Calculated properties

Q: What does DFT-r2SCAN give for ErCo3B2 [P6/mmm] (remark: 4f moments left out)?
A: The net spin moment is 0.0 μ_B/atom.
Experimentally, it has a saturation moment per atom of 1.483 μB (magnetization at 4.2 K up to 7 T).

Task: estimate the r2SCAN+rVV10 result for K2Li6ThTe6 [R-3, no. 148].
Answer: net spin moment 0.0 μ_B/atom

Q: What does DFT-r2SCAN give for KNaTiGeO5 [P1, no. 1]?
A: The net spin moment is 0.0 μ_B/atom.

Task: estimate the r2SCAN+rVV10 result for pyrite-type magnesium ditelluride [Pa-3, no. 205].
Answer: net spin moment 0.0 μ_B/atom

Q: What does HSEsol give for Ba3AgCdS3F3 [C222]?
A: The net spin moment is 0.0 μ_B/atom.

Task: estimate the r2SCAN+rVV10 result for MgAl2Te3Se [Aem2].
Answer: net spin moment 0.0 μ_B/atom

Task: estimate the DFT-r2SCAN result for La7In3O2 [I4/mmm, no. 139].
Answer: net spin moment 0.0 μ_B/atom

Task: estimate the r2SCAN+U result for Ni8CrNb15O48 [P1] (remark: the magnetic order is undecided).
Answer: net spin moment 0.0 μ_B/atom

Task: estimate the LAK result for BaCdSe2 [Pnma].
Answer: net spin moment 0.0 μ_B/atom

Q: What does r2SCAN+rVV10 give for Fe2SbAs3 [P21, no. 4]?
A: The net spin moment is 0.0 μ_B/atom.

Q: What does r2SCAN+rVV10 give for IrAsTe [P213, no. 198]?
A: The net spin moment is 0.0 μ_B/atom.

Task: estimate the r2SCAN+U result for Mn3Si2O(PO4)6 [P-31c, no. 163].
Answer: net spin moment 0.0 μ_B/atom

Q: What does DFT-r2SCAN give for WGe [P4/mmm, no. 123]?
A: The net spin moment is 0.0 μ_B/atom.

Q: What does r2SCAN+rVV10 give for Rb5Ga12Ge14As8 [F-43m, no. 216]?
A: The net spin moment is 0.0 μ_B/atom.

Task: estimate the DFT-r2SCAN result for ZrMn6Ge6 [P6/mmm].
Answer: net spin moment 0.0 μ_B/atom

Q: What does DFT-r2SCAN give for Rh7PdZn6Te [P3m1, no. 156] (remark: the magnetic order is undecided)?
A: The net spin moment is 0.0 μ_B/atom.